Computed values

CHGNet 0.3.0 (machine-learned potential) run on hexagonal CoCu (P-6m2), (10-10) biaxial strain, ε = +0.8% finished: V/N = 11.5 Å3/atom
PBE+D3(BJ) run on Ti2Pt2SSe7 (P3m1) finished: V/N = 20.4 Å3/atom
GFN1-xTB (tight binding) run on monoclinic ordered Si0.5Sn0.5 (Cm), under uniaxial strain of -3% in the [010] direction, other dimensions fixed finished: strain energy = 8.587 meV/atom, σ_uniaxial (tensile > 0) = -3.245 GPa
r²SCAN run on tetragonal ordered PtGe0.5Si0.5 (P4/mmm), under 4 GPa finished: V/N = 15.2 Å3/atom
MACE-MPA-0 (machine-learned potential) run on rhombohedral ZnSe (R3m), (0001) biaxial strain, ε = +0.5% finished: strain energy = 0.445 meV/atom, average in-plane stress (tensile positive) = 0.595 GPa
GGA-PBE run on CuAu-ordered Ga2SbAs (P-4m2), +0.5% biaxial strain in the (001) plane finished: strain perpendicular to the (001) plane = -0.415 %
PET-MAD-S 1.6 (machine-learned potential) run on NiAs-type CuSn (P63/mmc) finished: V/N = 18.7 Å3/atom [observed: volume 19.33 Å³/atom (diffraction)]
rVV10 run on tetragonal ordered Sn0.5Ge0.5Se (P4mm) finished: ΔHf = -0.18 eV atom⁻¹
PET-MAD-S 1.6 (machine-learned potential) run on GaAlO3 (Cm) finished: V/N = 9.9 Å3/atom
GGA-PBE run on monoclinic HfWZr2Si4 (Pm) finished: mean distance d_avg of the 7 nearest atoms from the Zr site = 2.742 angstrom
RPBE run on Ga3AlN2P2 (P3m1) finished: theoretical VBM–CBM gap = 0.00 eV
GGA-PBEsol run on Ge13Si3 (P3m1) finished: lattice parameter a = 3.967 angstrom, c = 26.03 angstrom, crystal density = 4.813 g/cc, average nearest-neighbor distance = 2.424 angstrom
r²SCAN run on tetragonal TaMoIr2 (P4/mmm) (remark: doubtful: it includes the strain energy of another functional's geometry) finished: ΔHf = -0.48 eV atom⁻¹
GGA-PBE run on orthorhombic ordered Cd0.25Zn0.75Te (Amm2), under uniaxial strain of +0.8% in the [001] direction finished: theoretical lowest direct bandgap = 0.811 eV
GGA-PBEsol run on hexagonal Li2TiMoO4 (P-6m2) finished: theoretical VBM–CBM gap = 0.00 eV
GGA-PBEsol run on monoclinic HfSnGe4Si2O16 (C2/m), [001], [010] shear strain component = +3% finished: average nearest-neighbor distance = 1.862 angstrom, shortest Si–neighbor distance in the first coordination shell = 1.782 angstrom, longest Si–X distance (X = first-shell neighbor) = 1.855 angstrom